| compound | symmetry | system | functional | remark | result | experiment |
|---|---|---|---|---|---|---|
| BiSbTe3 | - | sheet, under +0.8% of biaxial strain in its plane | WC | - | electron affinity 4.49 eV | - |
| In2Al2SbAs3 | R3m | Ga substituting for Al (next to 1 As and 3 Sb), 1 in 8 | DFT (PBEsol) | - | lattice constant a 4.248 Å; lattice constant c 41.60 Å; mean distance from the doped site to its 4 nearest neighbours 2.575 Å; change in volume per atom -0.145 % | - |
| MnFeNi(11-20) surface | No. 156 | 6.1 Å thin film | DFT (LDA) | doubtful: it includes the strain energy of another functional's geometry | surface energy 3.45 J/m² | - |
| Pb4SnSe5(100) surface | No. 139 | 4.3 Å thin film | DFT (LDA) | - | mean distance to the nearest neighbour 2.774 Å; distance between the film's outermost nuclei 2.179 Å; shortest distance between two atoms 2.735 Å | - |
| Zr2NbCN2(010) surface | No. 44 | 4.5 Å thin film | DFT (PBEsol) | - | surface energy 1.66 J/m² | - |
| hcp Cd(0001) surface | - | 15.9 Å thin film | DFT (PBE) | - | surface energy 0.26 J/m² | Cd (phase not stated): mean surface energy = 0.67 J/m² (573 K) |
| orthorhombic NiSi(100) surface | No. 62 | 5.0 Å thin film | DFT (LDA) | - | calculated band gap 0.00 eV | bulk NiSi (Pnma): band gap = 0 eV (metallic, no gap) |
| ordered PbTe0.5Se0.5(110) surface | No. 26 | 9.6 Å thin film | DFT (LDA) | - | electron affinity 4.41 eV | - |
| BiSb3Se4Te2 | - | two-dimensional structure | DFT (LDA) | doubtful | electron affinity 4.97 eV | - |
| B20 MnSi(001) surface | - | 6.7 Å thin film | DFT (LDA) | - | magnetic moment 0.82 μB per atom | - |
| Mg2SiGeN4 | Pc | - | mBJ | - | hole mass (harmonic mean over directions) 2.071 m_e | - |
| NbFeCoSi | F-43m | - | DFT (PBEsol) | without LO-TO splitting | highest zone-center phonon 297 cm⁻¹ | - |
| ordered Sn0.5Ge0.5O2 | No. 164 | neutral V_{Sn} defect, 24-atom supercell, referenced to the pure elements | DFT (LDA) | doubtful: it includes the strain energy of another functional's geometry | formation energy 10.70 eV | - |
| Cs2SnCl6 | I4/mmm | - | r2SCAN+rVV10 | - | volume 30.2 Å³ per atom | Cs2SnCl6 (Fm-3m): volume = 30.97 Å³/atom (diffraction) |
| zinc-blende InSb(110) surface | - | 7.0 Å thin film | revPBE | - | electron affinity 4.12 eV | electron affinity = 4.59 eV (single crystal, (110) face, photoelectric threshold minus gap) |
| Hf2ZrNbN4 | Cmmm | neutral C interstitial, 32-atom cell | DFT (PBEsol) | - | density of states within about 0.4 eV of the Fermi level 0.323 states/eV per atom | - |